Computed values

GaAl4As5 in I-4, (100) surface, 4.5 Å film by r2SCAN => ionization energy 4.79 eV
GaSe, As substituting for Se in a sheet, 1 in 18 by PBE => ionization energy 5.54 eV
(001) monoclinic ScLuO3 surface in C2/m, No. 12, 5.9 Å film by PBEsol => ionization energy 5.92 eV
P, sheet by PBEsol => ionization energy 6.18 eV
hexagonal gallium monosulfide in P-6m2, No. 187, 2D sheet, 1 layer by HSE06@PBE => ionization energy 6.84 eV; vs measured: GaS (P63/mmc): ionisation energy = 6.5 eV
(010) monoclinic Al3InP2Sb2 surface in Cm, No. 8, 10.6 Å film by PBEsol => ionization energy 5.03 eV
α-quartz SiO2 in P3121, (0001) surface, 5.5 Å film by PBEsol => ionization energy 8.25 eV; vs measured: SiO2 (amorphous): ionisation energy = 9.4 eV
ThTe2I2 in C2/m, sheet, 3 layers by HSE06 => ionization energy 5.88 eV
As4S3Se3, neutral sulfur vacancy (site 2 of 3) in a sheet, 30-atom cell by HSE06 (remark: doubtful) => ionization energy 5.52 eV
(11-20) trigonal Mg2CdZnO4 surface in P3m1, No. 156, 5.0 Å film by PBE => ionization energy 5.61 eV
(001) monoclinic yttrium orthoniobate surface in P2/c, No. 13, 13.1 Å film by PBEsol => ionization energy 7.24 eV
3R-moly disulfide in R3m, No. 160, 2D sheet, 3 layers by revPBE (remark: doubtful) => ionization energy 5.30 eV; vs measured: MoS2 (2H monolayer, P63/mmc): ionisation energy = 6.02 eV (monolayer, UPS)
cuprite (red copper oxide), (111) face, 12.5 Å film by HSE03 => ionization energy 5.55 eV; vs measured: ionisation energy = 5.62 eV (cuprite, simple cubic, (111) face, 300 K, photoemission with 6 eV laser light)
(100) orthorhombic Cd4ZnS2Se3 surface in Imm2, No. 44, 6.2 Å film by PBEsol => ionization energy 5.75 eV
rhombohedral Zn2PI in R3m, No. 160, 2D sheet, 4 layers by PBE+D3(BJ) (remark: doubtful) => ionization energy 3.97 eV
(11-20) rhombohedral MgHgS2 surface in R3m, No. 160, 6.2 Å film by PBE => ionization energy 5.87 eV